Within rev-vdW-DF2, CdSnSe2 [P4mm] is found to have a mean atomic volume of 27 A^3/atom.
monoclinic ordered AlAs0.875Sb0.125 [Pm, No. 6] (uniaxial strain ∥ [010]: -2.4%) was studied in DFT (PBEsol), where its mean atomic volume equals 23 A^3/atom.
Within WC, orthorhombic tantalum pentoxide [Cmmm, No. 65] is found to have a mean atomic volume of 14 A^3/atom. As measured, Ta2O5 (Pmmm) has a volume of 12.73 Å³/atom (diffraction).
Ga2AlAs3 [Cm] was studied in MACE-MPA-0 (machine-learned potential), where its mean atomic volume equals 24 A^3/atom.
AlNbO4 [P21/c] (at 9 GPa) was studied in PW91, where its mean atomic volume equals 9 A^3/atom.
simple cubic bismuth was studied in DFT (PBE), where its mean atomic volume equals 36 A^3/atom. In the lab, Bi (R-3m) shows a volume of 34.99 Å³/atom (4 K, diffraction).
Within DFT (PBEsol), diamond cubic silicon is found to have a mean atomic volume of 20 A^3/atom. Experiment gives it a volume of 20.02 Å³/atom (diffraction).
Within CHGNet 0.3.0 (machine-learned potential), In4NAs3 [Pmm2] (-2% biaxial strain in the (010) plane) is found to have a mean atomic volume of 25 A^3/atom.